When Mg₃Ag₂F₈ in C2/m, No. 12 (absolute temperature 300 K) is calculated with DFT-r2SCAN, the lattice thermal conductivity is 2.0 W/(m K), the isotopically pure lattice thermal conductivity is 2.0 W/(m K), the lattice thermal conductivity in 100 nm grains is 1.7 W/(m K), the lattice thermal diffusivity is 0.74 mm²/s, the isochoric heat capacity is 2.62 MJ/(m³ K) and the heat capacity weighted anharmonic linewidth percent of frequency is 4.2. When ZrSr₂O₄ in Pbam, No. 55 (absolute temperature 600 K) is calculated with DFT-r2SCAN, the lattice thermal conductivity is 3.3 W/(m K), the isotopically pure lattice thermal conductivity is 3.3 W/(m K), the lattice thermal conductivity in 100 nm grains is 2.7 W/(m K), the lattice thermal diffusivity is 1.3 mm²/s, the isochoric heat capacity is 2.63 MJ/(m³ K) and the heat capacity weighted anharmonic linewidth percent of frequency is 7.1. We ran r2SCAN+U on Mo₃Ca₂O₈ in P6₃mc, No. 186 (absolute temperature 600 K) and found that its lattice thermal conductivity is 3.4 W/(m K), its isotopically pure lattice thermal conductivity is 3.4 W/(m K), its lattice thermal conductivity in 100 nm grains is 2.7 W/(m K), its lattice thermal diffusivity is 1.2 mm²/s, its isochoric heat capacity is 2.80 MJ/(m³ K) and its heat capacity weighted anharmonic linewidth percent of frequency is 3.6. We ran r2SCAN+U+rVV10 on CrI₃ (chromic iodide) in R3̄, No. 148 (absolute temperature 300 K) and found that its lattice thermal conductivity (a) is 3.3 W/(m K), its lattice thermal conductivity (b) is 3.3 W/(m K) and its lattice thermal conductivity (c) is 0.63 W/(m K). We ran r2SCAN+U+rVV10 on VBr₂ (vanadium dibromide) in P3̄m1, No. 164 (absolute temperature 300 K) and found that its lattice thermal conductivity is 9.6 W/(m K), its isotopically pure lattice thermal conductivity is 9.8 W/(m K), its lattice thermal conductivity in 100 nm grains is 6.7 W/(m K), its lattice thermal diffusivity is 6.3 mm²/s, its isochoric heat capacity is 1.54 MJ/(m³ K) and its heat capacity weighted anharmonic linewidth percent of frequency is 0.72. In the lab, GaS (P63/mmc) shows a thermal conductivity of 10 W/(m K) (single crystal, in the basal plane, 295 K, steady-state heat flow). We ran r2SCAN+rVV10 on β-GaS in P63/mmc (at 300 K) and found that its lattice thermal conductivity is 27 W/(m K), its isotopically pure lattice thermal conductivity is 29 W/(m K), its lattice thermal conductivity in 100 nm grains is 12 W/(m K), its lattice thermal diffusivity is 16 mm²/s, its isochoric heat capacity is 1.72 MJ/(m³ K) and its heat capacity weighted anharmonic linewidth percent of frequency is 0.49. When Fe₂Sr₂BaO₆ in I4/mmm, No. 139 (absolute temperature 600 K) is calculated with r2SCAN+U, the lattice thermal conductivity (a) is 2.4 W/(m K), the lattice thermal conductivity (b) is 2.4 W/(m K) and the lattice thermal conductivity (c) is 2.0 W/(m K). When LiCaBi in Pnma (at 600 K) is calculated with r2SCAN+rVV10, the lattice thermal conductivity is 1.5 W/(m K), the isotopically pure lattice thermal conductivity is 1.5 W/(m K), the lattice thermal conductivity in 100 nm grains is 1.2 W/(m K), the lattice thermal diffusivity is 0.95 mm²/s, the isochoric heat capacity is 1.59 MJ/(m³ K) and the heat capacity weighted anharmonic linewidth percent of frequency is 3.9. We ran r2SCAN+U on NiGeO₃ in R3̄, No. 148 (absolute temperature 300 K) and found that its lattice thermal conductivity (a) is 19 W/(m K), its lattice thermal conductivity (b) is 19 W/(m K) and its lattice thermal conductivity (c) is 17 W/(m K). We ran DFT-r2SCAN on Ba₂V₂O₇ (barium divanadate) in P1̄, No. 2 (absolute temperature 600 K) and found that its lattice thermal conductivity is 0.78 W/(m K), its isotopically pure lattice thermal conductivity is 0.78 W/(m K), its lattice thermal conductivity in 100 nm grains is 0.75 W/(m K), its lattice thermal diffusivity is 0.34 mm²/s, its isochoric heat capacity is 2.31 MJ/(m³ K) and its heat capacity weighted anharmonic linewidth percent of frequency is 7.6. When PdGeS in Pca2₁, No. 29 (absolute temperature 600 K) is calculated with DFT-r2SCAN, the lattice thermal conductivity is 8.3 W/(m K), the isotopically pure lattice thermal conductivity is 8.5 W/(m K), the lattice thermal conductivity in 100 nm grains is 5.1 W/(m K), the lattice thermal diffusivity is 3.5 mm²/s, the isochoric heat capacity is 2.34 MJ/(m³ K) and the heat capacity weighted anharmonic linewidth percent of frequency is 1.1. When monoclinic WCaSr₂O₆ (absolute temperature 300 K) is calculated with DFT-r2SCAN, the lattice thermal conductivity (a) is 2.6 W/(m K), the lattice thermal conductivity (b) is 2.5 W/(m K) and the lattice thermal conductivity (c) is 2.7 W/(m K). We ran DFT-r2SCAN on BaHf4(PO4)6 in R-3 (at 300 K) and found that its lattice thermal conductivity (a) is 1.0 W/(m K), its lattice thermal conductivity (b) is 1.0 W/(m K) and its lattice thermal conductivity (c) is 1.1 W/(m K). We ran DFT-r2SCAN on Gd3AlVS7 in P63 (at 300 K) and found that its lattice thermal conductivity is 2.0 W/(m K), its isotopically pure lattice thermal conductivity is 2.0 W/(m K), its lattice thermal conductivity in 100 nm grains is 1.4 W/(m K), its lattice thermal diffusivity is 1.1 mm²/s, its isochoric heat capacity is 1.78 MJ/(m³ K) and its heat capacity weighted anharmonic linewidth percent of frequency is 1.6. We ran r2SCAN+U on FeLiGe₂O₆ in C2/c, No. 15 (absolute temperature 600 K) and found that its lattice thermal conductivity is 3.0 W/(m K), its isotopically pure lattice thermal conductivity is 3.0 W/(m K), its lattice thermal conductivity in 100 nm grains is 2.5 W/(m K), its lattice thermal diffusivity is 0.86 mm²/s, its isochoric heat capacity is 3.46 MJ/(m³ K) and its heat capacity weighted anharmonic linewidth percent of frequency is 6.7. We ran DFT-r2SCAN on RbGeIO₆ in P312, No. 149 (absolute temperature 600 K) and found that its lattice thermal conductivity (a) is 3.9 W/(m K), its lattice thermal conductivity (b) is 3.9 W/(m K) and its lattice thermal conductivity (c) is 0.73 W/(m K).